DFT results

Within TM, CGe4Si11 (Pm) is found to have a density of states within about 0.4 eV of the Fermi level of 0.073 states/eV per atom.
Neutral antisite Mo on the Si sublattice in MoRu2Si (P4/mmm) (32-atom simulation cell, with respect to the elemental phases) was studied in r²SCAN+SOC, where its defect formation energy equals 2.06 eV.
A (010) slab of BaCaSn (Pnma) (slab thickness = 10.5 Å) was studied in HISS, where its computed smallest direct gap equals 0.779 eV.
Within DFT (PBEsol), neutral antisite Sb on the Ga sublattice (site 6 of 7) in AlAsGa7Sb7 (R3m) (48-atom supercell) (remark: doubtful) is found to have a net spin moment of the cell of 0.329 μB and a largest spin moment on one atom of 0.043 μB.
Within HSE06 hybrid DFT, a substitutional Se impurity at the N site (site 3 of 3) in C3N6Y2 (C2/m) (1 in every 18 substituted) is found to have a lattice constant a of 14.34 Å, a lattice constant b of 3.954 Å, a lattice constant c of 5.246 Å, a mean distance from the doped site to its nearest neighbour of 1.801 Å and a change in volume per atom of 5.295 %.
Within HSE06 hybrid DFT, neutral antisite Cu on the Mg sublattice in Cu4MgPt (F-43m) (24-atom simulation cell, with respect to the elemental phases) (remark: doubtful: it includes the strain energy of another functional's geometry) is found to have a defect formation energy of 1.35 eV.
Within r²SCAN+SOC, neutral antisite In on the Ga sublattice in F6GaIn2Na (Fm-3m) (40-atom simulation cell, with respect to the elemental phases) is found to have a defect formation energy of 0.82 eV.
A substitutional F impurity at the O site (site 3 of 4) in B4O7Sr (Pmn21) (1 in every 28 substituted) was studied in r²SCAN+D3(BJ)-ATM, where its computed widest gap near the Fermi level equals 4.650 eV and its computed gap between filled and empty levels equals 2.373 eV. In the lab, undoped B4O7Sr (orthorhombic Pmn21) shows an optical gap of 10.33 eV (optical absorption edge).
Within HSE06 hybrid DFT, a neutral vacant Ag site (next to 2 Ag and 10 Au) in Ag3Au13 (Amm2) (32-atom supercell) is found to have a density of states within about 0.4 eV of the Fermi level of 0.226 states/eV per atom.
A neutral native Ti interstitial in Nb2O8TiZn (P2) (24-atom simulation cell, with respect to the elemental phases) was studied in MACE-MPA-0 (machine-learned potential), where its defect formation energy equals -1.46 eV.
Within HSE06 hybrid DFT, a (0001) slab of Ag3AlZn3 (P63/m) (slab thickness = 4.4 Å) is found to have a computed band gap of 0.00 eV.
Co7Mo2Nb3W (R3m) was studied in DFT (PBEsol), where its lattice constant a equals 4.746 Å and its lattice constant c equals 25.44 Å.
The (100) surface of AgInS2 (Pmn21) (8.2 Å film) was studied in HSE06 hybrid DFT, where its ionization energy equals 6.47 eV.
Within DFT-LDA, a (11-20) slab of As2In5Sb3 (R-3m) (slab thickness = 4.1 Å) is found to have a computed band gap of 0.00 eV. In the lab, bulk InAs0.4Sb0.6 (alloy, F-43m) shows an optical gap of 0.1 eV (298 K, approximate composition of gap minimum; may be raised by Moss-Burstein shift, optical absorption).
AlMn2Zn (P4/mmm) was studied in DFT (PBEsol), where its volume equals 12.7 Å³/atom.
Within HSE06 hybrid DFT, a neutral Au-on-Mg antisite in MgAu2Bi (P4/mmm) (32-atom cell) is found to have a density of states within about 0.4 eV of the Fermi level of 0.289 states/eV per atom.
Neutral antisite Ti on the Ta sublattice in FeTaTi2 (P4/mmm) (32-atom supercell) was studied in HSE06 hybrid DFT, where its density of states within about 0.4 eV of the Fermi level equals 0.561 states/eV per atom.
TiCuAl5 (R3m) was studied in r²SCAN+D3(BJ)-ATM, where its density of states within about 0.4 eV of the Fermi level equals 0.547 states/eV per atom.
Within HSEsol, Al4Co3Mn (P4/mmm) is found to have a net moment of 0.43 μB/atom.
Within r²SCAN+D3(BJ), BeS (P-3m1) is found to have a bulk modulus of 44 GPa. Experiment gives BeS (F-43m) a bulk modulus of 105 GPa.
Within TM, a (001) slab of Ca4NSn2 (I41/amd) (slab thickness = 21.5 Å) is found to have a computed band gap of 0.00 eV.
A neutral F interstitial in CsVF3 (Pm-3m) (30-atom cell) was studied in DD-r²SCANH (remark: doubtful), where its computed widest gap near the Fermi level equals 1.778 eV.
Within optB88-vdW, a (10-11) slab of Ag3Pt2 (R-3m) (slab thickness = 9.6 Å) is found to have a density of states within about 0.2 eV of the Fermi level of 0.516 states/eV per atom.
Within DFT (PBEsol), a substitutional Fe impurity at the Ni site (next to 6 Co and 6 Ni) in Co2Ni3Pt2 (R-3m) (Fe doping level: 16.7%) is found to have a density of states within about 0.4 eV of the Fermi level of 1.289 states/eV per atom, a spin polarisation near the Fermi level of -59.62 %, a net spin moment of the cell of 14.1 μB and a largest spin moment on one atom of 2.568 μB.